Simulation summary

WC run on SrAuSn in P63/mmc (remark: doubtful: it relaxed to a cell whose proportions differ from the given one's by over 8%) finished: theoretical band gap = 0.00 eV
AM05 run on Ti-Pd compound TiPd2 in I4/mmm finished: volume = 14.9 Å³ per atom
r²SCAN run on Ni-Cu-Mg compound NiCu3Mg2 in P-3m1, at the lattice parameters of NiCu3Al2 (remark: without LO-TO splitting) finished: top optical phonon = 343 cm⁻¹
LDA run on HgGa2Se4 (mercury gallium selenide) in P-42m finished: energy of formation = -0.46 eV per atom
PBEsol+DMFT run on Fe-Ni compound FeNi7 in Fm-3m, at the lattice parameters of FePd7 finished: largest lasting moment of a d shell in the paramagnet = 2.957 μB, largest instantaneous moment of a d shell = 3.057 μB
PET-MAD-S 1.6 (machine-learned potential) run on C1 S1 Sc1 Y1 in P-3m1 finished: volume = 17.3 Å³ per atom
r²SCAN run on Hf-Rh-Zn compound Hf2RhZn in Fm-3m finished: density of states within about 0.2 eV of the Fermi level = 0.809 states/eV per atom, mean Fermi velocity = 4.076 10⁵ m/s
optB88-vdW run on Ta5Nb3Se4 (tantalum niobium selenide) in I4mm finished: density of states within about 0.4 eV of the Fermi level = 0.566 states/eV per atom
PET-MAD-S 1.6 (machine-learned potential) run on Cd4 S1 Se1 Te2 in P-42m finished: energy of formation = -0.66 eV per atom
GGA-PBEsol run on Sn2Pb3Si3 (tin lead silicide) in Cmm2, -0.5% (001) biaxial strain (remark: without LO-TO splitting) finished: top optical phonon = 373 cm⁻¹
LDA run on Hf2PtTe6 in P-3m1 (remark: doubtful: it includes the strain energy of another functional's geometry) finished: energy of formation = -0.63 eV per atom
PET-OMat-S (machine-learned potential) run on BaBiSbO6 in P312 finished: transverse speed of sound in a polycrystal = 2.424 km/s, elastic Debye temperature = 311.3 K
r²SCAN run on Mo2VC2 (molybdenum vanadium carbide) in R-3m finished: resistivity at 300 K = 29.5 μΩ cm
r²SCAN run on CdPtF6 (cadmium platinum fluoride) in R-3 finished: volume = 13.8 Å³ per atom [experiment: volume 13.82 Å³/atom (diffraction)]
GGA-PBEsol run on In5PAs2Sb2 in Imm2, +3.6% shear strain between [100] and [001] finished: lowest optical phonon at the zone centre (negative if imaginary) = 37.17 cm⁻¹
PBEsol+SOC run on O1 Pb4 Sb2 in I4/mmm finished: theoretical band gap = 0.00 eV
PET-OMAD-S+D3(BJ) (machine-learned potential) run on cassiterite (SnO2) finished: volume = 12.0 Å³ per atom [experiment: volume 11.92 Å³/atom (diffraction)]
GGA-PBEsol run on Mg-Pt-Cu compound MgPtCu2 in P4/mmm finished: density of states within about 0.4 eV of the Fermi level = 0.218 states/eV per atom, highest zone-centre vibration of the computed cell = 326.4 cm⁻¹
GGA-PBEsol run on Rb2CdF4 (rubidium cadmium fluoride) in I4/mmm finished: lowest optical phonon at the zone centre (negative if imaginary) = 45.73 cm⁻¹, mean electronic relative permittivity = 2.294, long-wavelength refractive index (mean over directions) = 1.515, birefringence (extraordinary less ordinary index) = -0.004
HSE run on HfTiSe3S in C2 (remark: doubtful: it includes the strain energy of another functional's geometry) finished: energy of formation = -1.44 eV per atom
PET-OMAD-S (machine-learned potential) run on C3 Pt1 Si3 Sn1 in Pm finished: shear modulus (Hill average) = 46.44 GPa, Young's modulus (Hill average) = 126.8 GPa, Poisson's ratio (Hill average) = 0.366, longitudinal speed of sound in a polycrystal = 5.741 km/s, transverse speed of sound in a polycrystal = 2.641 km/s, elastic Debye temperature = 371.8 K
rSCAN run on L12 Pt3Mg finished: volume = 15.2 Å³ per atom [experiment: Pt3Mg (P4/mmm): volume 14.00 Å³/atom (diffraction)]
HSE run on In3GaAlSb5 (indium gallium aluminum antimonide) in Imm2 finished: theoretical smallest direct gap = 0.642 eV
HSEsol+SOC run on CaLa2PtO (calcium lanthanum platinum oxide) in P4/mmm finished: theoretical band gap = 0.00 eV
PBEsol+D3(BJ) run on MgO2 in Pa-3 finished: lowest optical phonon at the zone centre (negative if imaginary) = 216.1 cm⁻¹, mean electronic relative permittivity = 3.053, long-wavelength refractive index (mean over directions) = 1.747, birefringence (extraordinary less ordinary index) = 0.000
PET-MAD-S 1.6 (machine-learned potential) run on Cu-Sn compound CuSn4 in Ccce (remark: doubtful) finished: bulk modulus = 58 GPa
r²SCAN run on Ti-Ag-Zn compound TiAgZn2 in Fm-3m, at the lattice parameters of ZrAgZn2 (remark: without LO-TO splitting) finished: top optical phonon = 201 cm⁻¹
HSE03 run on MgHgZn2S4 (magnesium mercury zinc sulfide) in P3m1 finished: theoretical band gap = 1.81 eV
HSE run on TaTiMo2P4 (tantalum titanium molybdenum phosphide) in Amm2 finished: volume = 14.7 Å³ per atom
HSE12s run on InYAl4 in P-3m1 finished: theoretical band gap = 0.00 eV
SCAN run on Z-phase TaCrN in P4/nmm finished: volume = 10.9 Å³ per atom
DD-RSH-CAM run on K4BeP2 (potassium beryllium phosphide) in R-3m finished: theoretical band gap = 2.55 eV